First-principles data

[HSE06@PBE] Cs2HF in R-3m, (11-20) surface, 4.4 Å film: ionization energy = 3.8 eV
[HSE06@PBE] Al2CO in P-6m2, (11-20) surface, 8.7 Å film: ionization energy = 5.7 eV
[PBEsol+U] MoWO4 in Cm, two-dimensional (2D) nanosheet, 2L: ionization energy = 6.5 eV
[DFT-PBE] TiPbCl3I3 in P3, two-dimensional (2D) nanosheet, 1L: ionization energy = 6.3 eV
[r²SCAN+D3(BJ)] W2S3Te in Pmn21, two-dimensional (2D) nanosheet, 2L (remark: doubtful): ionization energy = 5.9 eV
[HSEsol] BSb, Al_B defect in a sheet, 1 out of 16 (remark: doubtful: the step to a band edge, which was taken from another method's bands, may not hold here): ionization energy = 5.2 eV
[PBE+D3(BJ)] ZrHfS4 in C2/m, two-dimensional (2D) nanosheet, 2L: ionization energy = 6.3 eV
[DFT-HSE06] (11-20)-oriented Al2NP surface in R3m, 5.2 Å thick layer: ionization energy = 5.7 eV
[DFT-r2SCAN] ScZnAlO4 in R3m, (11-20) surface, 4.8 Å film: ionization energy = 5.9 eV
[DFT-r2SCAN] clausthalite (PbSe), (001) surface, 9.3 Å thick layer: ionization energy = 4.6 eV
[PBE+D3(BJ)] ZrHf3Se8 in C2/m, two-dimensional (2D) nanosheet, 2L: ionization energy = 5.5 eV
[HSEsol] (11-20)-oriented GeS surface in R3m, 11.3 Å thick layer: ionization energy = 5.1 eV; vs experiment: GeS (orthorhombic (GeS-type, Pnma)): ionisation energy 5.7 eV (photoemission)
[RPBE+D3] Bi2Sb2SeSTe4, neutral Te vacancy (site 4 of 4) in a sheet, 20-atom cell (remark: doubtful): ionization energy = 5.2 eV
[HSE06@PBE] (0001)-oriented beta-Si3N4 surface, 7.3 Å thick layer: ionization energy = 6.7 eV
[DFT-r2SCAN] CdSe, (110) surface slab, about 8 Å thick, with sulfur in place of the outermost selenium: ionization energy = 5.4 eV
[rev-vdW-DF2] 2H-MoTe2 in P63/mmc, two-dimensional (2D) nanosheet, 1L: ionization energy = 5.1 eV; vs experiment: MoTe2 (P63/mmc): ionisation energy 4.9 eV ((0001) face, photoemission)
[PBE+D3(BJ)] (11-20)-oriented GaBP2 surface in P3m1, 8.8 Å thick layer: ionization energy = 5.0 eV
[HSE06@PBE] (010)-oriented Ga4InP5 surface in Cm, 7.8 Å thick layer: ionization energy = 5.8 eV
[DFT-PBEsol] (0001)-oriented beta-Sn3N4 surface, 3.4 Å thick layer: ionization energy = 6.1 eV; vs experiment: Sn3N4 (Fd-3m): ionisation energy 5.9 eV (film)
[DFT-r2SCAN] Ga3Al2Sb5 in Imm2, (100) surface, 6.5 Å film: ionization energy = 4.9 eV
[DFT-PBEsol] (110)-oriented AlInSb2 surface in I-42d, 6.7 Å thick layer: ionization energy = 4.8 eV
[DFT-PBE] (111)-oriented vacancy-ordered double perovskite SnCs2I6 surface, 7.0 Å thick layer: ionization energy = 5.8 eV; vs experiment: SnCs2I6 (Fm-3m): ionisation energy 5.94 eV (powder, 300 K, UPS)
[PBE0@PBE] (010)-oriented AlGa2NP2 surface in Cm, 7.3 Å thick layer: ionization energy = 6.4 eV
[DFT-HSE06] PbI2, two-dimensional (2D) nanosheet: ionization energy = 6.7 eV